Calculated properties

crystal & space group & case & theory & result & expt. \\
\hline
CsCl-type LiPb & - & - & GGA-PBEsol & elastic constant C44 17.27 GPa; ν (Hill average) 0.324; vL (polycrystal) 2.596 km/s; vt (polycrystal) 1.324 km/s; θD^el 158.5 K & - \\
rhombohedral antimony & R-3m & pressure: 0.5 GPa & GGA-PBEsol & elastic constant C44 43.75 GPa; ν (Hill average) 0.243; vL (polycrystal) 3.554 km/s; vt (polycrystal) 2.070 km/s; θD^el 221.4 K & Sb (R-3m) at ambient pressure: C44 39.3 GPa (single crystal, 295 K), longitudinal speed of sound 3.14 km/s (298 K), Debye temperature 220 K (calorimetric, low-temperature limit); Sb (α-As type, R-3m) at ambient pressure: Poisson's ratio 0.25, transverse speed of sound 1800 m/s \\
defect chalcopyrite cadmium gallium telluride & - & - & GGA-PBEsol & elastic constant C44 25.33 GPa; highest Γ-point phonon frequency of the simulation cell 215.1 1/cm; ν (Hill average) 0.260; vL (polycrystal) 3.059 km/s; vt (polycrystal) 1.742 km/s; θD^el 182.7 K & - \\
ordered WGe0.5Si0.5 & P-6m2 & - & PET-MAD-S 1.6 (machine-learned potential) & elastic constant C44 217.8 GPa; ν (Hill average) 0.232; vL (polycrystal) 5.680 km/s; vt (polycrystal) 3.357 km/s; θD^el 445.1 K & - \\
ordered Sc0.5In0.5N & P3m1 & - & PET-MAD-S 1.6 (machine-learned potential) & elastic constant C44 53.81 GPa; ν (Hill average) 0.340; vL (polycrystal) 6.122 km/s; vt (polycrystal) 3.013 km/s; θD^el 408.7 K & - \\
RbSnAs & P63mc & - & PET-MAD-S 1.6 (machine-learned potential) & elastic constant C44 17.17 GPa; ν (Hill average) 0.254; vL (polycrystal) 3.184 km/s; vt (polycrystal) 1.828 km/s; θD^el 187.6 K & - \\
ordered In0.5Al0.5P & P3m1 & - & PET-OMAD-S (machine-learned potential) & elastic constant C44 28.78 GPa; ν (Hill average) 0.298; HV (empirical estimate) 5.146 GPa; vL (polycrystal) 5.654 km/s; vt (polycrystal) 3.033 km/s; θD^el 355.4 K & - \\
MoZrN2 & P4/nmm & - & SevenNet-0 (machine-learned potential) & elastic constant C44 12.40 GPa; ν (Hill average) 0.409 & - \\
WTaGe2Si2 & P4/mmm & - & MACE-MPA-0 (machine-learned potential) & elastic constant C44 112.0 GPa; ν (Hill average) 0.232; vL (polycrystal) 5.600 km/s; vt (polycrystal) 3.309 km/s; θD^el 444.1 K & - \\
YGaN2 & P3m1 & - & MACE-MPA-0 (machine-learned potential) & elastic constant C44 41.43 GPa; ν (Hill average) 0.337; vL (polycrystal) 5.324 km/s; vt (polycrystal) 2.643 km/s; θD^el 355.4 K & - \\
Li2CuSn & F-43m & - & LDA & elastic constant C44 66.39 GPa; ν (Hill average) 0.248; vL (polycrystal) 4.713 km/s; vt (polycrystal) 2.728 km/s; θD^el 369.4 K & - \\
SnGeO4 & I41/a & - & PET-OMAD-S (machine-learned potential) & elastic constant C44 32.74 GPa; ν (Hill average) 0.371; vL (polycrystal) 6.157 km/s; vt (polycrystal) 2.785 km/s; θD^el 428.7 K & - \\
hexagonal La2O2S & P-3m1 & - & PET-OMAD-S (machine-learned potential) & elastic constant C44 35.13 GPa; ν (Hill average) 0.307; vL (polycrystal) 5.080 km/s; vt (polycrystal) 2.683 km/s; θD^el 331.1 K & - \\
TaMo & P4/nmm & - & PET-OMAD-S (machine-learned potential) & elastic constant C44 60.43 GPa; ν (Hill average) 0.356; vL (polycrystal) 4.689 km/s; vt (polycrystal) 2.219 km/s; θD^el 292.5 K & - \\
CoCuAl2 & Fm-3m & - & GGA-PBEsol & elastic constant C44 120.7 GPa; direction-averaged Drude plasma frequency 6.231 eV; directionally averaged resistivity–mean free path product 7.869 10⁻¹⁶ Ω m²; ν (Hill average) 0.310; vL (polycrystal) 6.480 km/s; vt (polycrystal) 3.400 km/s & - \\
θ-Al2Cu & I4/mcm & - & PET-OMAD-S (machine-learned potential) & elastic constant C44 29.27 GPa; ν (Hill average) 0.344; vL (polycrystal) 5.744 km/s; vt (polycrystal) 2.802 km/s; θD^el 384.7 K & Poisson's ratio 0.34 (4.2 K, ultrasonic pulse-echo), Debye temperature 402 K (single crystal, from elastic constants, pulse-echo-overlap elastic constants at 4.2 K) \\